Simulation summary

trigonal Cs$_{2}$AgRhCl$_{6}$ [P$\bar{3}$m1], +2% biaxial strain in the (10-10) plane, other dimensions held by PBEsol => static dielectric constant ε$_{0}$ 6.9
trigonal BaZn$_{2}$MgSi$_{2}$O$_{8}$ [P$\bar{3}$] by SevenNet-l3i5 (machine-learned potential) => stiffness matrix element C44 51.92 GPa, Poisson's ratio (Hill) 0.277, longitudinal sound velocity v$_{l}$ (polycrystalline) 6.330 km/s, S-wave velocity of the polycrystalline material 3.517 km/s, θ$_{D}$ from elastic constants 507.7 K
monoclinic CsSnF$_{2}$Br [Cm] by HSE06 => computed minimum direct band gap 3.803 eV
tetragonal TaNiGe$_{2}$ [P4/mmm] by HISS => V/N 14.3 A^3/atom
trigonal Sc$_{2}$H$_{2}$FBr$_{3}$ [P3m1] by HISS => computed VBM–CBM gap 4.47 eV
tetragonal Sn$_{5}$SSe$_{3}$Te [I4mm] by r²SCAN => formation energy from the elements -0.36 eV atom⁻¹
rhombohedral Ba$_{3}$Lu$_{4}$O$_{9}$ [R3], +1.5% uniaxial strain along [1-100], other dimensions held by HSE06 => computed minimum direct band gap 4.928 eV; vs measured: unstrained Ba3Lu4O9 (R3): band gap = 5.64 eV (powder, diffuse reflectance)
triclinic Li$_{2}$MgSiSe$_{3}$S [P1] by PBEsol (remark: doubtful) => electron band mass 0.52 m0
cubic Cd$_{6}$TiO$_{8}$ [Fm$\bar{3}$m] by r2SCAN+D3(BJ) (remark: doubtful) => one-third of the trace of the high-frequency dielectric tensor 5.133, polarization-averaged long-wavelength refractive index 2.266
cubic Ni$_{3}$Sb [Pm$\bar{3}$m] by rVV10 => V/N 13.3 A^3/atom; vs measured: Ni3Sb (Pmmn): volume = 13.02 Å³/atom (diffraction)
rhombohedral ordered ZnSe$_{0.5}$Te$_{0.5}$ [R$\bar{3}$m] by PET-OMAD-S (machine-learned potential) => formation energy from the elements -0.28 eV atom⁻¹
half-Heusler TiPtGe [F$\bar{4}$3m], +1.5% uniaxial strain along [110], other dimensions held by evGW@r2SCAN => computed VBM–CBM gap 1.35 eV
hexagonal lanthanum indate (LaInO$_{3}$) [P6$_{3}$/mmc] by PBEsol => minimum optical phonon frequency ω$_{min}$ at the Γ point (imaginary modes negative) 69.59 cm^-1
orthorhombic BaSrSnS$_{4}$ [Ama2] by WC (remark: doubtful: it includes the strain energy of another functional's geometry) => energy of mixing ΔE$_{mix}$ (reference states: Sr$_{2}$SnS$_{4}$ and Ba$_{2}$SnS$_{4}$, both in space group Ama2) -3.556 meV atom⁻¹
CaCd3 [Pm-3m], on the lattice of CaIn3 by PBEsol => near-Fermi-level density of states (DOS, window half-width ≈ 0.2 eV) 0.549 states/eV per atom, mean Fermi speed 8.109 10⁵ m/s, Drude plasma energy ħω_p averaged over directions 7.250 eV, ρ$_{0λ}$ averaged over transport directions 9.279 10⁻¹⁶ Ω m²
monoclinic GeSe$_{2}$O$_{6}$ [P2$_{1}$/c] by SevenNet-l3i5 (machine-learned potential) => V/N 14.9 A^3/atom